Simulation summary

| Formula | Space group | Case | Method | Result | expt. |
|---|---|---|---|---|---|
| HfV2H4 | I41/a | -1% biaxial strain in the (001) plane | r²SCAN | unit-cell edge length a 5.337 Å; c-axis lattice parameter 7.880 Å; ρ 8.418 g/cm³; average distance from each atom to its closest neighbor 1.821 Å; minimum first-shell coordination distance d_min of V 1.788 Å; longest V bond length in the first coordination shell 1.815 Å | - |
| Ti3HfGe2Si6 | No. 3 | pressurized to 12 GPa | GGA-PBE | unit-cell edge length a 4.797 Å; unit-cell parameter b 8.204 Å; c-axis lattice parameter 4.911 Å; ρ 6.258 g/cm³; average distance from each atom to its closest neighbor 2.539 Å; minimum first-shell coordination distance d_min of Si 2.523 Å | - |
| TiZrBa2O6 | No. 123 | under biaxial strain of -2% in the (001) plane | GGA-PBE | unit-cell edge length a 5.714 Å; c-axis lattice parameter 4.216 Å; ρ 6.150 g/cm³; average distance from each atom to its closest neighbor 2.179 Å; minimum first-shell coordination distance d_min of Zr 2.084 Å; longest Zr bond length in the first coordination shell 2.108 Å | - |
| Nb2TaZr2N5 | No. 160 | under biaxial strain of -0.75% in the (0001) plane | GGA-PBEsol | unit-cell edge length a 3.126 Å; c-axis lattice parameter 38.65 Å; ρ 9.430 g/cm³; average distance from each atom to its closest neighbor 2.201 Å; minimum first-shell coordination distance d_min of Nb 2.192 Å; longest Nb bond length in the first coordination shell 2.222 Å | - |
| ZnCd3Te2Se2 | No. 35 | - | GGA-PBE | unit-cell edge length a 8.886 Å; unit-cell parameter b 8.944 Å; c-axis lattice parameter 6.285 Å; ρ 5.424 g/cm³; average distance from each atom to its closest neighbor 2.636 Å; minimum first-shell coordination distance d_min of Se 2.531 Å | - |
| SnRuSr2O6 | No. 123 | - | r²SCAN | unit-cell edge length a 5.683 Å; c-axis lattice parameter 3.989 Å; ρ 6.330 g/cm³; average distance from each atom to its closest neighbor 2.158 Å | - |
| SnSc3B | No. 221 | pressurized to 6 GPa | r²SCAN | unit-cell edge length a 4.560 Å; ρ 4.631 g/cm³; average distance from each atom to its closest neighbor 2.469 Å | SnSc3B (Pm-3m) at ambient pressure: a = 4.571 Å (diffraction) |
| HfSnSe4 | - | sheet, +1% uniaxial strain along a shortest lattice vector | GGA-PBE | unit-cell edge length a 3.790 Å; unit-cell parameter b 6.751 Å; average distance from each atom to its closest neighbor 2.707 Å; thickness between the outermost atoms 3.180 Å; minimum first-shell coordination distance d_min of Se 2.693 Å; longest Se bond length in the first coordination shell 2.805 Å | - |
| cuprous oxide (Cu2O) | No. 224 | pressurized to 2 GPa | r²SCAN | unit-cell edge length a 4.236 Å; ρ 6.252 g/cm³; average distance from each atom to its closest neighbor 1.834 Å; minimum first-shell coordination distance d_min of Cu 1.834 Å; longest Cu bond length in the first coordination shell 1.834 Å; relative volume variation -1.520 % | Cu2O (Pn-3m) at ambient pressure: density 6 g/cm³ (293 to 298 K); Cu2O (cubic, Pn-3m) at ambient pressure: a = 4.269 Å |
| cubic SrVO3 | Pm-3m | +0.5% biaxial strain in the (111) plane | GGA-PBEsol | unit-cell edge length a 3.820 Å; ρ 5.559 g/cm³; average distance from each atom to its closest neighbor 2.067 Å; minimum first-shell coordination distance d_min of O 1.910 Å; longest O bond length in the first coordination shell 1.910 Å; out-of-plane strain ε_⊥ for the (111) orientation -0.328 % | unstrained SrVO3 (cubic perovskite, Pm-3m): a = 3.84 Å |
| CuAl2 | No. 164 | under biaxial strain of -1.2% in the (0001) plane | GGA-PBE | unit-cell edge length a 2.825 Å; c-axis lattice parameter 6.294 Å; ρ 4.487 g/cm³; average distance from each atom to its closest neighbor 2.578 Å; minimum first-shell coordination distance d_min of Cu 2.578 Å; longest Cu bond length in the first coordination shell 2.825 Å | unstrained CuAl2 (C16, I4/mcm): density 4.357 g/cm³ |
| HfSi3C4 | P3m1 | at 3 GPa | GGA-PBE | unit-cell edge length a 3.194 Å; c-axis lattice parameter 10.61 Å; ρ 5.509 g/cm³; average distance from each atom to its closest neighbor 1.920 Å; minimum first-shell coordination distance d_min of C 1.853 Å; longest C bond length in the first coordination shell 2.068 Å | - |
| Fe2Co2PtNi3 | Pmm2 | - | GGA-PBE | unit-cell edge length a 3.630 Å; unit-cell parameter b 3.632 Å; c-axis lattice parameter 7.181 Å; ρ 10.54 g/cm³; average distance from each atom to its closest neighbor 2.513 Å; minimum first-shell coordination distance d_min of Pt 2.568 Å | - |
| Zn2SSe | No. 156 | - | GGA-PBEsol | unit-cell edge length a 3.886 Å; c-axis lattice parameter 19.09 Å; ρ 4.826 g/cm³; average distance from each atom to its closest neighbor 2.357 Å; minimum first-shell coordination distance d_min of Zn 2.317 Å; longest Zn bond length in the first coordination shell 2.449 Å | - |
| FeNiB | Fmmm | -0.5% biaxial strain in the (100) plane | GGA-PBEsol | unit-cell edge length a 4.169 Å; unit-cell parameter b 6.934 Å; c-axis lattice parameter 7.088 Å; ρ 8.127 g/cm³; average distance from each atom to its closest neighbor 2.108 Å; minimum first-shell coordination distance d_min of Ni 2.104 Å | - |
| V2NbSi6 | No. 21 | pressurized to 4 GPa | GGA-PBEsol | unit-cell edge length a 4.614 Å; unit-cell parameter b 7.927 Å; c-axis lattice parameter 6.374 Å; ρ 5.175 g/cm³; average distance from each atom to its closest neighbor 2.477 Å; minimum first-shell coordination distance d_min of V 2.475 Å | - |
| PbCrO4 | No. 65 | under biaxial strain of -1% in the (001) plane | GGA-PBEsol | unit-cell edge length a 6.609 Å; unit-cell parameter b 6.654 Å; c-axis lattice parameter 3.159 Å; ρ 7.726 g/cm³; average distance from each atom to its closest neighbor 1.940 Å; minimum first-shell coordination distance d_min of Pb 2.135 Å | unstrained PbCrO4 (crocoite, P21/c): density 6 g/cm³ (specific gravity) |
| Zr2SrPbO6 | No. 65 | - | r²SCAN | unit-cell edge length a 8.157 Å; unit-cell parameter b 8.232 Å; c-axis lattice parameter 4.198 Å; ρ 6.755 g/cm³; average distance from each atom to its closest neighbor 2.205 Å; shortest Pb–X distance (X any atom) 2.652 Å | - |
| NiCo2FeB4 | No. 6 | pressurized to 4 GPa | GGA-PBE | unit-cell edge length a 3.918 Å; unit-cell parameter b 3.039 Å; c-axis lattice parameter 5.185 Å; ρ 7.414 g/cm³; average distance from each atom to its closest neighbor 1.952 Å; minimum first-shell coordination distance d_min of Fe 2.078 Å | - |
| Mo5HfCN5 | No. 156 | under biaxial strain of -3% in the (11-20) plane | r²SCAN | unit-cell edge length a 2.846 Å; c-axis lattice parameter 16.61 Å; ρ 10.28 g/cm³; average distance from each atom to its closest neighbor 2.149 Å; minimum first-shell coordination distance d_min of C 2.142 Å; longest C bond length in the first coordination shell 2.167 Å | - |
| NbTaSe5 | No. 6 | - | GGA-PBE | unit-cell edge length a 5.170 Å; unit-cell parameter b 5.011 Å; c-axis lattice parameter 8.194 Å; ρ 5.511 g/cm³; average distance from each atom to its closest neighbor 2.517 Å; interaxial angle β in the conventional cell 108.3 deg | - |
| manganese telluride (MnTe) | No. 194 | under biaxial strain of +1% in the (11-20) plane | GGA-PBEsol | unit-cell edge length a 3.995 Å; ρ 7.075 g/cm³; average distance from each atom to its closest neighbor 2.773 Å; minimum first-shell coordination distance d_min of Mn 2.773 Å; out-of-plane strain ε_⊥ for the (11-20) orientation -0.617 % | unstrained MnTe (NiAs type, P63/mmc): a = 4.132, c = 6.712 Å; unstrained MnTe (hexagonal, P63/mmc): density 6 g/cm³ (298 K) |
| β′-ZnAg | - | - | r²SCAN | unit-cell edge length a 3.145 Å; ρ 9.252 g/cm³; average distance from each atom to its closest neighbor 2.723 Å; minimum first-shell coordination distance d_min of Ag 2.723 Å; longest Ag bond length in the first coordination shell 2.723 Å | a = 3.16 Å (β', CsCl type, 298 K) |
| ZrHf | No. 65 | - | GGA-PBE | unit-cell edge length a 3.204 Å; unit-cell parameter b 5.306 Å; c-axis lattice parameter 5.322 Å; ρ 9.900 g/cm³; average distance from each atom to its closest neighbor 3.099 Å | - |
| SnSi2Ge3 | No. 21 | under biaxial strain of -1% in the (001) plane | GGA-PBEsol | unit-cell edge length a 5.672 Å; unit-cell parameter b 17.00 Å; c-axis lattice parameter 5.789 Å; ρ 4.673 g/cm³; average distance from each atom to its closest neighbor 2.442 Å; minimum first-shell coordination distance d_min of Ge 2.408 Å | - |
| molybdenum monoboride (MoB) | No. 141 | under biaxial strain of -0.8% in the (001) plane | DFT-LDA | unit-cell edge length a 3.065 Å; c-axis lattice parameter 16.92 Å; ρ 8.923 g/cm³; average distance from each atom to its closest neighbor 2.060 Å; minimum first-shell coordination distance d_min of B 1.840 Å; longest B bond length in the first coordination shell 1.840 Å | unstrained MoB (tetragonal, I41/amd): a = 3.11, c = 16.95 Å; unstrained MoB (α, I41/amd): density 8.65 g/cm³ |
| GaIn3Se2S2 | No. 156 | under biaxial strain of -3% in the (0001) plane | PBE+D3(BJ) | unit-cell edge length a 3.768 Å; c-axis lattice parameter 16.59 Å; ρ 5.177 g/cm³; average distance from each atom to its closest neighbor 2.526 Å; minimum first-shell coordination distance d_min of Se 2.477 Å; longest Se bond length in the first coordination shell 2.606 Å | - |
| TiHfGe2Si2 | No. 5 | [001] axis strained uniaxially by -0.8% | r²SCAN | unit-cell edge length a 5.014 Å; unit-cell parameter b 8.616 Å; c-axis lattice parameter 5.033 Å; ρ 7.488 g/cm³; average distance from each atom to its closest neighbor 2.614 Å; minimum first-shell coordination distance d_min of Ti 2.636 Å | - |
| NaGe2N3 | No. 36 | [010] axis strained uniaxially by -2.25% | GGA-PBE | unit-cell edge length a 10.04 Å; unit-cell parameter b 5.718 Å; c-axis lattice parameter 5.210 Å; ρ 4.672 g/cm³; average distance from each atom to its closest neighbor 1.924 Å; minimum first-shell coordination distance d_min of Ge 1.814 Å | NaGe2N3 (Cmc21): a = 9.866, b = 5.783, c = 5.122 Å (powder, time-of-flight neutron diffraction, on the paper's own axes) |
| VTiO4 | No. 7 | [001] axis strained uniaxially by +1.5% | GGA-PBE | unit-cell edge length a 5.512 Å; unit-cell parameter b 4.570 Å; c-axis lattice parameter 5.538 Å; ρ 4.301 g/cm³; average distance from each atom to its closest neighbor 1.851 Å; minimum first-shell coordination distance d_min of V 1.845 Å | - |
| Zn3Mg2O5 | No. 8 | [100] axis strained uniaxially by +1% | DFT-LDA | unit-cell edge length a 10.65 Å; unit-cell parameter b 3.201 Å; c-axis lattice parameter 7.810 Å; ρ 4.692 g/cm³; average distance from each atom to its closest neighbor 1.950 Å; minimum first-shell coordination distance d_min of Zn 1.951 Å | - |
| iron arsenic sulfide (FeAsS) | No. 14 | - | GGA-PBEsol | unit-cell edge length a 5.661 Å; unit-cell parameter b 5.593 Å; c-axis lattice parameter 5.684 Å; ρ 6.492 g/cm³; average distance from each atom to its closest neighbor 2.224 Å; interaxial angle β in the conventional cell 112.2 deg | a = 5.761, b = 5.684, c = 5.767 Å (single crystal, 298 K, single-crystal X-ray diffraction, on the paper's own axes), density 6.15 g/cm³ (arsenopyrite type, 298 K, X-ray density) |